r2SCAN predicts that Pd14ZnBi (P4/mmm) has a volume of 15 Å³/atom. r2SCAN predicts that Ca3Ni4B4N3 (I4/mmm) has a volume of 11 Å³/atom. r2SCAN+rVV10 gives Ba3O2 (I41md) a volume of 36 Å³/atom. r2SCAN predicts that SrCaBiCmO6 (P-1) has a volume of 15 Å³/atom. r2SCAN+rVV10 gives C13H11ClO3 (P21) a volume of 10 Å³/atom. r2SCAN gives SrNiUSe3 (Cmcm) a volume of 24 Å³/atom. r2SCAN+U+rVV10 predicts that C14H20MnN2O14 (P-1) has a volume of 9 Å³/atom. r2SCAN predicts that ScMg3Pd2 (Pmc21) has a volume of 19 Å³/atom. r2SCAN+U gives Ag2CuFeF7 (C2/c) a volume of 13 Å³/atom. r2SCAN predicts that Ca2CoRu3Ge4 (P-4m2) has a volume of 18 Å³/atom. r2SCAN gives Hf2ZnGe4 (Cmcm) a volume of 17 Å³/atom. r2SCAN+rVV10 gives CsDyBeSe3 (P21/m) a volume of 29 Å³/atom. When Na3FeS3 (P21/c) is measured, the volume is 22.30 Å³/atom (diffraction). r2SCAN gives Na3FeS3 (P21/c) a volume of 22 Å³/atom. In experiments on C3H5F5N2O2V2 (P21), the volume is 10.64 Å³/atom (93 K, diffraction). r2SCAN+rVV10 predicts that C3H5F5N2O2V2 (P21) has a volume of 10 Å³/atom. r2SCAN+rVV10 gives La3Te (Pnma) a volume of 34 Å³/atom. r2SCAN+rVV10 predicts that CaY6Te8 (Fm-3m) has a volume of 31 Å³/atom. r2SCAN predicts that Rh7Si (Fm-3m) has a volume of 14 Å³/atom. r2SCAN gives CaAu2Ga (Pnma) a volume of 20 Å³/atom. r2SCAN+rVV10 predicts that C15H13Cl2CoN5S (P-1) has a volume of 12 Å³/atom. r2SCAN gives KNa2Cl3 (P-3m1) a volume of 25 Å³/atom. r2SCAN predicts that La2Ni5Cu12 (R-3m) has a volume of 14 Å³/atom. r2SCAN gives ordered Sr0.5Ca0.5Pd (P4/mmm) a volume of 23 Å³/atom. r2SCAN gives Au6ZnGe2 (C2/m) a volume of 18 Å³/atom. r2SCAN+rVV10 gives TlCdAsCl6 (P312) a volume of 29 Å³/atom. As measured, VF4 (P21/c) has a volume of 12.83 Å³/atom (diffraction). r2SCAN+U+rVV10 predicts that vanadium tetrafluoride (C2/c) has a volume of 12 Å³/atom. r2SCAN+rVV10 predicts that Sr4RhI3 (P2/c) has a volume of 38 Å³/atom. r2SCAN gives SnVS2 (R-3m) a volume of 21 Å³/atom. Experimentally, NbFe6Ge6 (P6/mmm) has a volume of 13.40 Å³/atom (diffraction). r2SCAN predicts that NbFe6Ge6 (P6/mmm) has a volume of 14 Å³/atom. r2SCAN predicts that Pd5Zn4In (P4/mmm) has a volume of 15 Å³/atom. r2SCAN+rVV10 gives CaSn2GeTe4 (P2/m) a volume of 31 Å³/atom. Experimentally, HoAgS2 (P21) has a volume of 21.78 Å³/atom (diffraction). r2SCAN predicts that HoAgS2 (P41212) has a volume of 22 Å³/atom. In the lab, AgAsO3 (Pca21) shows a volume of 13.57 Å³/atom (diffraction). r2SCAN gives AgAsO3 (C2/c) a volume of 14 Å³/atom.